We ran r²SCAN on SnZrSe4 (I-4) and found that its computed direct gap Eg,dir is 1.418 eV.
When GeS (P63mc, hexagonal) is calculated with PBE0, the computed direct gap Eg,dir is 2.695 eV. Experimentally, GeS (Pnma) has a smallest direct gap of 1.7 eV (single crystal, 20 K, photoreflectance).
When β-AlGaO3 is calculated with GGA-PBE, the computed direct gap Eg,dir is 3.563 eV. In the lab, AlGaO3 (alloy, R-3c) shows a band gap of 6.45 eV (film, XPS energy-loss onset).
We ran PBE0@PBE on Al2LuYO6 (P-3m1, trigonal) (+1% (10-10) biaxial strain) and found that its computed direct gap Eg,dir is 6.435 eV.
We ran HSE on wurtzite AlN and found that its computed direct gap Eg,dir is 5.380 eV. Experimentally, AlN (P63mc) has a band gap of 6.1 eV (wurtzite, 0 K).
We ran HSE06@PBE on demicheleite-(Br) (BiSBr) (-1.5% (100) biaxial strain) and found that its computed direct gap Eg,dir is 2.814 eV. Experiment gives BiSBr (Pnma) a smallest direct gap of 1.97 eV (nanostructure, diffuse reflectance).
We ran HSE06@PBE on SnSi3 (P-4m2) (+2.25% uniaxial strain along [110], other dimensions held) and found that its computed direct gap Eg,dir is 0.950 eV.
When cubic LaAlO3 (Pm-3m) (+1.5% uniaxial strain along [111]) is calculated with GW (G0W0@PBE), the computed direct gap Eg,dir is 4.899 eV. Experimentally, unstrained LaAlO3 (R-3c) has a band gap of 5.6 eV (single crystal, optical measurement).
When Nb2O5 (Pmmn) is calculated with HSE06@PBE, the computed direct gap Eg,dir is 4.839 eV. In experiments on Nb2O5 (orthorhombic, Pbam), the band gap is 3.5 eV.
We ran HSE06@PBE on an ultrathin sheet of BiSnSbTe4 and found that its computed direct gap Eg,dir is 1.037 eV.
When ordered Ge0.8Si0.2 (C2/m, monoclinic) (+1.6% (100) biaxial strain) is calculated with revPBE (remark: doubtful: the gap is so narrow that the bands may be crossed or inverted), the computed direct gap Eg,dir is 0.022 eV. As measured, Ge0.8Si0.2 (hexagonal (lonsdaleite, 2H) random alloy, P63/mmc) has a band gap of 0.57 eV (nanostructure, 4 K, photoluminescence).
We ran HSE06@PBE on ordered MgSn0.5Si0.5N2 (I-4, tetragonal) (+1% (001) biaxial strain) and found that its computed direct gap Eg,dir is 3.673 eV.
We ran GGA-PBE on ordered Na0.5Li0.5BiO3 (R3, rhombohedral) and found that its computed direct gap Eg,dir is 0.751 eV.
When ordered Si0.5Ge0.5 (R-3m, rhombohedral) (+2% (10-10) biaxial strain) is calculated with HSE, the computed direct gap Eg,dir is 0.825 eV.
We ran rSCAN on ordered Ga1.5Al0.5BN3 (Cm, monoclinic) (under 5 GPa pressure) and found that its computed direct gap Eg,dir is 3.325 eV.
When a sheet of Ti2S3Se (on the lattice of Hf2S3Se) is calculated with r²SCAN+SOC (remark: doubtful: the cells may differ in a second way, such as a distortion that only some of them made, so their differences needn't come from the stated change), the computed direct gap Eg,dir is 0.738 eV.